DFT results

fluorite-type CoSi2 (Fm-3m); DFT (r2SCAN); electrical resistivity of a square nanowire 8 nm wide at 300 K (r2SCAN) 19.1 uOhm cm
Mg2CdZn2S5 (I-4m2); hybrid DFT (HSE06); theoretical electronic band gap 3.43 eV
Tl2PbCr2O8 (R-3m); hybrid DFT (HSE06); theoretical electronic band gap 2.94 eV
hexagonal Zr₇Rh₃ (P6₃mc, #186); DFT (r2SCAN); E_form -0.53 eV per atom
Mg24Zn7SnTe32 (P-43m); HSEsol; theoretical electronic band gap 1.55 eV
trigonal Li₂TeCl₆ (P3̄1m, #162); hybrid DFT (HSE06); theoretical E_g^dir 3.47 eV
CaRu2O6 (P-31m); DFT (r2SCAN); maximum local moment m_max 1.43 μ_B; saturation magnetisation μ_0M_s 0.00 T; E(lowest non-FM order) − E(FM) -159 meV per magnetic atom
Cs6K3AlSb4 (P63/mmc), (10-12) surface; DFT (r2SCAN) (remark: on (10−12), C next to Cs, H to Cs and Sb); dissociation barrier of adsorbed CH₄ (r2SCAN) 1.51 eV; CH₄ dissociation barrier starting from the gas-phase molecule at the r2SCAN level 1.431 eV; r2SCAN saddle-point energy for CH₄ dissociation 1.43 eV
triclinic Bi₈CuSi₇O₂₈ (P1, #1); DFT (r2SCAN); E_form -2.04 eV per atom
Cd3Ga2Te6 (C2), (21-1) surface; r²SCAN+rVV10; surface energy σ 0.43 J/m^2
cubic Be₂₆SbSe₂₇ (F4̄3m, #216); DFT (r2SCAN); ρ_calc 4.29 g/cm^3; energy relative to competing phases 81 meV per atom; energy of cohesion 3.97 eV per atom; DOS at E_F 0.12 per eV per atom
monoclinic Pb₃HgNb₂O₉ (Cm, #8); DFT (r2SCAN) (remark: with spin-orbit coupling); energy relative to competing phases 51 meV per atom
triclinic Cu₈Sn₃GeS₁₂ (P1, #1); hybrid DFT (HSE06); atomic volume 19.9 Å3/atom
NdCu4Si2 (P42/mnm); DFT (r2SCAN); ρ_calc 7.22 g/cm^3; energy relative to competing phases 98 meV per atom; DOS at E_F 0.36 per eV per atom
Cu2ZnSiTe4 (I-4); r²SCAN+rVV10; ρ_calc 5.78 g/cm^3; energy relative to competing phases 8 meV per atom; energy of cohesion 3.29 eV per atom [experimental value: Cu2ZnSiTe4 (tetragonal): density = 5.795 g/cm³ (from X-ray cell)]
cubic Ti₃V₃N (Fd3̄m, #227); DFT (r2SCAN); B_0 180 GPa
tetragonal FeTiSbO₆ (P4₂nm, #102); hybrid DFT (HSE06); atomic volume 10.8 Å3/atom
Cu5O2(AsO4)2 (P-1); r²SCAN+U+rVV10; ρ_calc 5.42 g/cm^3; energy relative to competing phases 12 meV per atom
monoclinic AgCdGaTe₃ (Cm, #8); HSE06 with spin-orbit coupling where it matters, averaged at 300 K, over all directions; average hole effective mass (HSE06) 0.29 mₑ
(010)-oriented orthorhombic Ga₄As₂O₉ surface (Pbam, #55); DFT (r2SCAN); H adsorption energy at an anion site 0.96 eV
cubic Cu₃Ir₄O₁₂ (Im3̄, #204); DFT (r2SCAN); E_form -0.79 eV per atom
orthorhombic NaCu₃O₂ (Ibam, #72); hybrid DFT (HSE06); E_form -0.74 eV per atom
Th2HTe3 (Pnma); DFT (r2SCAN); ρ_calc 8.70 g/cm^3; energy relative to competing phases -1 meV per atom; energy of cohesion 4.80 eV per atom; DOS at E_F 0.43 per eV per atom
ScInTe3 (Fddd); DFT (r2SCAN); atomic volume 32.1 Å3/atom
monoclinic SbTeSe (C2/m, #12); optB86b-vdW; E_form -0.12 eV per atom
monoclinic Ba₂VO₄ (P2₁/c, #14); r²SCAN+U; surface oxygen vacancy formation energy 5.46 eV
cubic KAuBr₃ (Pm3̄m, #221); DFT (r2SCAN); total magnetic moment per atom 0.00 μB per atom
MgZr8 (Cmcm), (021) surface; DFT (r2SCAN) (remark: perhaps lowered by a distortion); surface energy σ 1.72 J/m^2
β-Lu₂Si₂O₇; hybrid DFT (HSE06); theoretical E_g^dir 6.54 eV [experimental value: optical gap = 7.15 eV (10 K, exciton peak in synchrotron VUV luminescence excitation)]
FeCo6Ga3 (R3m); DFT (r2SCAN); maximum local moment m_max 2.99 μ_B; saturation magnetisation μ_0M_s 1.12 T; absolute spin polarisation at the Fermi level 46 %; E(lowest non-FM order) − E(FM) 27 meV per magnetic atom
trigonal BiAlTeO₆ (P312, #149); DD-RSH-CAM with spin-orbit coupling; theoretical bandgap difference (lowest direct − fundamental, DD-RSH-CAM) 0.04 eV
YbPtSb (F-43m); r²SCAN+rVV10; E_form -1.14 eV per atom